{"formula": "orthorhombic O3SnSr", "sg": "No. 74", "case": "(011) facet, outermost layer a half layer of O, subsurface Sn, from the bulk band edges", "xc": "hybrid DFT (HSE06)", "VBM depth below vacuum [eV]": 8.27, "experimental value": "O3SnSr (Pnma): ionisation energy = 7.923 eV (film, 11 nm, in situ UPS)"}
{"formula": "monoclinic AlCu2GaS2Se2", "sg": "No. 5", "case": "(110) facet, outermost layer Se, subsurface Al, from the bulk band edges", "xc": "DFT (r2SCAN)", "VBM depth below vacuum [eV]": 5.24}
{"formula": "hexagonal Ba3MgO9Ru2", "sg": "No. 194", "case": "(0001) facet, outermost layer a half layer of Mg, subsurface 3 O, from the bulk band edges", "xc": "hybrid DFT (HSE06)", "VBM depth below vacuum [eV]": 4.94}
{"formula": "monoclinic O3W", "sg": "No. 14", "case": "(10-2) facet, outermost layer W, subsurface O, from the bulk band edges", "xc": "hybrid DFT (HSE06)", "VBM depth below vacuum [eV]": 9.44}
{"formula": "orthorhombic O9P3Pr", "sg": "No. 20", "case": "(010) facet, outermost layer 2 O, subsurface 2 P, from the bulk band edges", "xc": "hybrid DFT (HSE06)", "remark": "4f levels left out", "VBM depth below vacuum [eV]": 11.31}
{"formula": "galena (PbS)", "case": "(210) facet, outermost layer PbS, subsurface PbS, from the bulk band edges", "xc": "hybrid DFT (HSE06)", "VBM depth below vacuum [eV]": 4.46, "experimental value": "PbS (Fm-3m): ionisation energy = 5 eV (photoemission threshold)"}
{"formula": "monoclinic GeO4Sr2", "sg": "No. 14", "case": "(010) facet, outermost layer a half layer of Sr, subsurface O, from the bulk band edges", "xc": "hybrid DFT (HSE06)", "VBM depth below vacuum [eV]": 5.50}
{"formula": "orthorhombic Al4O7Sn", "sg": "No. 31", "case": "(110) facet, outermost layer O, subsurface Sn, from the bulk band edges", "xc": "DFT (r2SCAN)", "VBM depth below vacuum [eV]": 6.48}
{"formula": "brannerite-type MnO6V2", "sg": "No. 12", "case": "(010) facet, outermost layer MnO6V2, subsurface MnO6V2, from the bulk band edges", "xc": "r2SCAN+U", "VBM depth below vacuum [eV]": 5.99}
{"formula": "monoclinic Ca2Ge3O8", "sg": "No. 12", "case": "(110) facet, outermost layer O, subsurface O and CaGe, from the bulk band edges", "xc": "DFT (r2SCAN)", "VBM depth below vacuum [eV]": 7.24}
{"formula": "monoclinic AgAsO5Sn", "sg": "No. 15", "case": "(11-1) facet, outermost layer Ag, subsurface O, from the bulk band edges", "xc": "DFT (r2SCAN)", "VBM depth below vacuum [eV]": 6.63}
{"formula": "Heusler CrGeRu2", "case": "(100) facet, outermost layer 2 Ru, subsurface CrGe, from the bulk band edges", "xc": "hybrid DFT (HSE06)", "VBM depth below vacuum [eV]": 3.32}
{"formula": "trigonal F6HfIn2", "sg": "No. 164", "case": "(0001) facet, outermost layer In, subsurface 3 F, from the bulk band edges", "xc": "hybrid DFT (HSE06)", "VBM depth below vacuum [eV]": 4.24}
{"formula": "YAB (Al3B4O12Y)", "sg": "No. 155", "case": "(10-11) facet, outermost layer O, subsurface O and Al, from the bulk band edges", "xc": "hybrid DFT (HSE06)", "VBM depth below vacuum [eV]": 8.91}
{"formula": "delafossite CuN2Ta", "sg": "No. 166", "case": "(01-15) facet, outermost layer a half layer of Cu, subsurface TaN2, from the bulk band edges", "xc": "hybrid DFT (HSE06)", "VBM depth below vacuum [eV]": 5.07}
{"formula": "rhombohedral F6NiSn", "sg": "No. 148", "case": "(10-14) facet, outermost layer a half layer of F, subsurface a half layer of F and NiSnF2, from the bulk band edges", "xc": "hybrid DFT (HSE06)", "VBM depth below vacuum [eV]": 10.56}
{"formula": "rhombohedral HfMoO6V2", "sg": "No. 146", "case": "(11-20) facet, outermost layer O, subsurface 2 O, from the bulk band edges", "xc": "r2SCAN+U", "VBM depth below vacuum [eV]": 4.66}
{"formula": "triclinic Br3RbTi", "sg": "No. 2", "case": "(011) facet, outermost layer RbBr, subsurface 2 Br, from the bulk band edges", "xc": "hybrid DFT (HSE06)", "VBM depth below vacuum [eV]": 4.24}
{"formula": "C22H18CuLu2N2O18", "sg": "P-1", "case": "(001) surface, ending in H (out of HO) over O (out of HO) and CO, from the bulk band edges", "xc": "r2SCAN+rVV10", "VBM depth below vacuum [eV]": 6.39}
{"formula": "MgFeCrO4", "sg": "Imma", "case": "(101) surface, ending in half a plane of Fe over Mg, from the bulk band edges", "xc": "r2SCAN+U", "VBM depth below vacuum [eV]": 3.94}
{"formula": "monoclinic O4PSb", "sg": "No. 11", "case": "(001) facet, outermost layer Sb, subsurface 2 O, from the bulk band edges", "xc": "hybrid DFT (HSE06)", "VBM depth below vacuum [eV]": 6.88}
{"formula": "GdY15O24", "sg": "C2", "case": "(110) surface, ending in YO3 over 2 Y, from the bulk band edges", "xc": "DFT (r2SCAN)", "VBM depth below vacuum [eV]": 5.05}
{"formula": "orthorhombic AsBaKO4", "sg": "No. 62", "case": "(001) facet, outermost layer Ba, subsurface 2 O, from the bulk band edges", "xc": "DFT (r2SCAN)", "VBM depth below vacuum [eV]": 5.04}
{"formula": "α-Mn2O4Si", "case": "(110) facet, outermost layer 2 O, subsurface SiO, from the bulk band edges", "xc": "r2SCAN+U", "VBM depth below vacuum [eV]": 6.39}